| Formula | Symmetry | System | Method | Result | experimental value |
|---|---|---|---|---|---|
| alpha-molybdenum ditelluride | - | - | an independent-particle absorption spectrum (r2SCAN+D4, shifted to HSE06's gap) | high-frequency dielectric constant ε_∞ in the independent-particle approximation 14.84; long-wavelength birefringence in the independent-particle approximation 0.811; independent-particle refractive index in the long-wavelength limit 3.85; calculated energy of the absorption threshold above the fundamental gap 0.18 eV | electronic permittivity = 8.4 (2H, along c, 77 K, derived from reflectance at 1.6 um, liquid-nitrogen temperature), size of the birefringence = 1.54 (roughly, negative, for light of 1,550 nm, by spectroscopic ellipsometry, on exfoliated multilayer flakes), refractive index = 3.3 (2H, at 1550 nm, along c, spectroscopic ellipsometry) |
| Cs2PdBr4Cl2 | I4/mmm, tetragonal | - | r2SCAN+rVV10 with independent particles and HSE06's gap | high-frequency dielectric constant ε_∞ in the independent-particle approximation 4.80; spread in the absorption edge across light polarizations 0.24 eV; optical absorption coefficient α at 589 nm 0.20 per μm | - |
| Hg3SnF6 | P-1, triclinic | - | r2SCAN+rVV10 with independent particles and HSE06's gap | high-frequency dielectric constant ε_∞ in the independent-particle approximation 4.46; spread in the absorption edge across light polarizations 0.20 eV; photovoltaic efficiency limit for an absorber thickness of 500 nm 5.4 %; optical absorption coefficient α at 589 nm 0.00 per μm | - |
| 2H-LiNbS2 | P6_3/mmc, hexagonal | - | an independent-particle absorption spectrum (r2SCAN+rVV10, shifted to HSE06's gap) | high-frequency dielectric constant ε_∞ in the independent-particle approximation 11.23; spread in the absorption edge across light polarizations 0.24 eV; calculated energy of the absorption threshold above the fundamental gap 0.85 eV | - |
| CaSnSiS4 | Pnma, orthorhombic | - | r2SCAN+rVV10 with independent particles and HSE06's gap | high-frequency dielectric constant ε_∞ in the independent-particle approximation 5.97; spread in the absorption edge across light polarizations 0.21 eV; photovoltaic efficiency limit for an absorber thickness of 500 nm 5.0 % | - |
| HgCd2Br6 | P-31m, trigonal | - | r2SCAN+rVV10 with independent particles and HSE06's gap | high-frequency dielectric constant ε_∞ in the independent-particle approximation 4.30; Abbe coefficient 18.1; spread in the absorption edge across light polarizations 0.08 eV; photovoltaic efficiency limit for an absorber thickness of 500 nm 1.1 %; optical absorption coefficient α at 589 nm 0.00 per μm | - |
| Cs2S2 | Immm | - | r2SCAN+rVV10 with independent particles and HSE06's gap | high-frequency dielectric constant ε_∞ in the independent-particle approximation 3.23; Abbe coefficient 18.0; photovoltaic efficiency limit for an absorber thickness of 500 nm 2.9 %; optical absorption coefficient α at 589 nm 0.00 per μm | - |
| Ga4Se3S | P3m1 | - | r2SCAN with independent particles and vdW-DF-cx's gap | high-frequency dielectric constant ε_∞ in the independent-particle approximation 8.27; spread in the absorption edge across light polarizations 1.00 eV | - |
| Cs2CaSnH6 | P4mm, tetragonal | - | r2SCAN with independent particles and r2SCAN's gap | high-frequency dielectric constant ε_∞ in the independent-particle approximation 8.75; spread in the absorption edge across light polarizations 1.48 eV | - |
| Hg6Sb2OF12 | P1, triclinic | - | r2SCAN with independent particles and HSE06's gap | high-frequency dielectric constant ε_∞ in the independent-particle approximation 3.49; Abbe coefficient 14.5; spread in the absorption edge across light polarizations 0.28 eV; photovoltaic efficiency limit for an absorber thickness of 500 nm 2.2 %; optical absorption coefficient α at 589 nm 0.00 per μm | - |
| CaBeB2O5 | I-4 | gap: HSE06, wavelength: 589, thickness: 500 | r2SCAN with independent particles and HSE06's gap | high-frequency dielectric constant ε_∞ in the independent-particle approximation 2.26 | - |
| InGaTeO6 | P312, trigonal | gap: HSE06, wavelength: 1064, thickness: 500 | r2SCAN with independent particles and HSE06's gap | high-frequency dielectric constant ε_∞ in the independent-particle approximation 3.88 | - |
| ScTeCl | Pmmn, orthorhombic | - | an independent-particle absorption spectrum (r2SCAN+D4, shifted to HSE06's gap) | high-frequency dielectric constant ε_∞ in the independent-particle approximation 6.93; long-wavelength birefringence in the independent-particle approximation 0.560; independent-particle refractive index in the long-wavelength limit 2.63; calculated energy of the absorption threshold above the fundamental gap 0.55 eV | - |
| Cs2P3 | Fmmm, orthorhombic | - | r2SCAN+rVV10 with independent particles and r2SCAN+rVV10's gap | high-frequency dielectric constant ε_∞ in the independent-particle approximation 6.50; spread in the absorption edge across light polarizations 0.26 eV | - |
| tin(II) sulfide | P6_3mc, hexagonal | gap: own, wavelength: 589, thickness: 500 | r2SCAN+rVV10 with independent particles and r2SCAN+rVV10's gap | high-frequency dielectric constant ε_∞ in the independent-particle approximation 13.21 | SnS (Pnma): electronic permittivity = 14 (single crystal, along c, 300 K, oscillator fit to polarised far-infrared reflectivity) |
| chalcopyrite magnesium silicon phosphide | I-42d, tetragonal | - | an independent-particle absorption spectrum (r2SCAN, shifted to HSE06's gap) | high-frequency dielectric constant ε_∞ in the independent-particle approximation 7.66; long-wavelength birefringence in the independent-particle approximation 0.024; independent-particle refractive index in the long-wavelength limit 2.77; spread in the absorption edge across light polarizations 0.30 eV; calculated energy of the absorption threshold above the fundamental gap 0.84 eV | electronic permittivity = 7.622 (single crystal, along c, ellipsometry) |
| Na2LiSb | P6_3/mmc, hexagonal | gap: HSE06, wavelength: 760, thickness: 500 | r2SCAN with independent particles and HSE06's gap | high-frequency dielectric constant ε_∞ in the independent-particle approximation 7.15 | - |
| KNbS2 | P6_3/mmc, hexagonal | - | r2SCAN+rVV10 with independent particles and HSE06's gap | high-frequency dielectric constant ε_∞ in the independent-particle approximation 10.13; spread in the absorption edge across light polarizations 0.38 eV; photovoltaic efficiency limit for an absorber thickness of 500 nm 23.4 %; optical absorption coefficient α at 589 nm 33.05 per μm | - |
| B4P4N4Se3 | Cm | - | r2SCAN with independent particles and HSE06's gap | high-frequency dielectric constant ε_∞ in the independent-particle approximation 4.24; Abbe coefficient 15.6; spread in the absorption edge across light polarizations 0.26 eV; photovoltaic efficiency limit for an absorber thickness of 500 nm 2.6 %; optical absorption coefficient α at 589 nm 0.00 per μm | - |
| stannous sulfate | Pnma, orthorhombic | - | r2SCAN+rVV10 with independent particles and HSE06's gap | high-frequency dielectric constant ε_∞ in the independent-particle approximation 3.46; Abbe coefficient 35.5; spread in the absorption edge across light polarizations 0.29 eV; optical absorption coefficient α at 589 nm 0.00 per μm | - |
| zinc phosphorus trisulfide | C2/m, monoclinic | - | r2SCAN+rVV10 with independent particles and HSE06's gap | high-frequency dielectric constant ε_∞ in the independent-particle approximation 6.22; Abbe coefficient 17.1; spread in the absorption edge across light polarizations 0.35 eV; photovoltaic efficiency limit for an absorber thickness of 500 nm 0.6 %; optical absorption coefficient α at 589 nm 0.00 per μm | - |
| diboron trisulfide | R-3c, rhombohedral | - | r2SCAN with independent particles and HSE06's gap | high-frequency dielectric constant ε_∞ in the independent-particle approximation 5.38; spread in the absorption edge across light polarizations 0.82 eV; photovoltaic efficiency limit for an absorber thickness of 500 nm 13.0 %; optical absorption coefficient α at 589 nm 0.00 per μm | - |
| Na2PdSe2 | Cmc2_1, orthorhombic | gap: own, wavelength: 589, thickness: 500 | r2SCAN with independent particles and r2SCAN's gap | high-frequency dielectric constant ε_∞ in the independent-particle approximation 8.26 | - |
| chalcopyrite silver aluminium telluride | - | - | r2SCAN+rVV10 with independent particles and HSE06's gap | high-frequency dielectric constant ε_∞ in the independent-particle approximation 7.42; spread in the absorption edge across light polarizations 0.18 eV; optical absorption coefficient α at 589 nm 0.00 per μm | - |